Simulation summary

[PET-OMAD-S (machine-learned potential)] TiK2Cl4Br2 in Imm2, orthorhombic: lowest optical phonon frequency at Γ (imaginary shown as negative) = -30.61 cm-1
[PET-OMAD-S (machine-learned potential)] MoZrN2 in P-6m2, hexagonal: lowest optical phonon frequency at Γ (imaginary shown as negative) = 144.3 cm-1
[PBEsol] sinoite (Si2N2O), -3% biaxial strain in the (001) plane: lowest optical phonon frequency at Γ (imaginary shown as negative) = 200.9 cm-1, average high-frequency dielectric constant = 3.461, mean long-wavelength refractive index = 1.861 [measured: unstrained Si2N2O (Cmc21): refractive index 1.74 (at 589 nm, least principal value)]
[BKS (force field)] orthorhombic tridymite (SiO2) in C2221, orthorhombic, +0.8% uniaxial strain along [100]: lowest optical phonon frequency at Γ (imaginary shown as negative) = 35.84 cm-1